[r²SCAN+rVV10] Ca2AuN in R3m (remark: doubtful: it includes the strain energy of another functional's geometry): ΔHf = -0.92 eV/atom
[r²SCAN+D4] BaAu3Si in R3m (remark: doubtful: it includes the strain energy of another functional's geometry): ΔHf = -0.60 eV/atom
[r²SCAN+SOC] Cu2InScSe3S in P1 (remark: doubtful: it includes the strain energy of another functional's geometry): ΔHf = -0.88 eV/atom
[r²SCAN+SOC] Ba4SbAs in P4/mmm: ΔHf = -1.09 eV/atom
[HSE] Cs2TeBr3Cl3 in Cm: ΔHf = -1.29 eV/atom
[r²SCAN] BaCd2O3 in P-3m1: ΔHf = -1.70 eV/atom
[SG4] In3GaAs3Sb in R3m: ΔHf = -0.13 eV/atom
[LDA] CuAgHgSnSe2Te2 in C2 (remark: doubtful: it includes the strain energy of another functional's geometry): ΔHf = -0.13 eV/atom
[GGA-PBEsol] CuInSiGeO6 in R3: ΔHf = -1.60 eV/atom
[GGA-PBEsol] Rb4BeP2 in R-3m: ΔHf = -0.34 eV/atom
[GGA-PBEsol] Ag2CuAl in Imm2: ΔHf = -0.07 eV/atom
[HSE] SrNb2O6 (strontium metaniobate) in Pbam: ΔHf = -2.95 eV/atom
[r²SCAN-L] Al4P3N in R3m: ΔHf = -0.70 eV/atom
[LDA] CsCd4P2As in P4/mmm (remark: doubtful: it includes the strain energy of another functional's geometry): ΔHf = -0.17 eV/atom
[MS0] Cd2NF in I41/amd: ΔHf = -0.44 eV/atom
[GGA-PBEsol] Ba2SrZnS4 in Cmmm: ΔHf = -1.56 eV/atom
[LDA] chalcopyrite CuInS2 in I-42d: ΔHf = -0.60 eV/atom; vs lab value: formation enthalpy -221.7 kJ/mol
[r²SCAN+D4] Rb2Cd2OSe2 in C2/m (remark: doubtful: it includes the strain energy of another functional's geometry): ΔHf = -1.18 eV/atom
[LDA] Pt5Cu in Cmmm (remark: doubtful: it includes the strain energy of another functional's geometry): ΔHf = -0.06 eV/atom
[SevenNet-l3i5 (machine-learned potential)] LaAg2GeSi in I4mm: ΔHf = -0.47 eV/atom
[LAK] MgY3O in Pm-3m: ΔHf = -1.32 eV/atom
[HSE] Mg2AlNbO6 in Fm-3m: ΔHf = -2.47 eV/atom
[HSE] ordered Sn0.4Si0.2Ge0.4 in R3m: ΔHf = 0.09 eV/atom
[HSE] PbHg2MgTe4 in I-4: ΔHf = -0.43 eV/atom